Calculated properties

C₃SbY₂ (space group C2/m, no. 12)
functional: r²SCAN+rVV10
cell volume per atom: 18 Å3/atom

Mn₂Na₄RhS₁₀Sc₃ (space group P3m1, no. 156)
functional: DFT-r2SCAN
cell volume per atom: 20 Å3/atom

Mg2PdPt (space group P21)
functional: DFT-r2SCAN
cell volume per atom: 16 Å3/atom

BiInSe₂ (space group C2/m, no. 12)
functional: r²SCAN+rVV10
cell volume per atom: 30 Å3/atom

zinc-blende MnSe
functional: r²SCAN+rVV10
cell volume per atom: 25 Å3/atom
observed: volume 24.64 Å³/atom (diffraction)

TiIr2O6 (space group P21/c)
functional: DFT-r2SCAN
cell volume per atom: 11 Å3/atom

MnMo₄W₃ (space group Im-3m, no. 229)
functional: DFT-r2SCAN
cell volume per atom: 15 Å3/atom

Br₈GeSb (space group R-3m, no. 166)
functional: r²SCAN+rVV10
cell volume per atom: 36 Å3/atom

CuNiSi₂ (space group I-4m2, no. 119)
functional: DFT-r2SCAN
cell volume per atom: 13 Å3/atom

CsRbCu4F12 (space group Pmn21)
functional: r²SCAN+rVV10
cell volume per atom: 14 Å3/atom

CuNdO₃ (space group Pnma, no. 62)
functional: r²SCAN+U
cell volume per atom: 12 Å3/atom

ErFe4Si2 (space group Pnnm)
functional: DFT-r2SCAN
cell volume per atom: 14 Å3/atom

La5Ni2As (space group P21/c)
functional: DFT-r2SCAN
cell volume per atom: 27 Å3/atom

AlGa₃O₆ (space group Pna2₁, no. 33)
functional: DFT-r2SCAN
cell volume per atom: 10 Å3/atom

CoMgO₃Pd (space group P2₁/m, no. 11)
functional: r²SCAN+U
cell volume per atom: 10 Å3/atom

NiAs-type MgS
functional: DFT-r2SCAN
cell volume per atom: 18 Å3/atom
observed: MgS (Fm-3m): volume 17.61 Å³/atom (diffraction)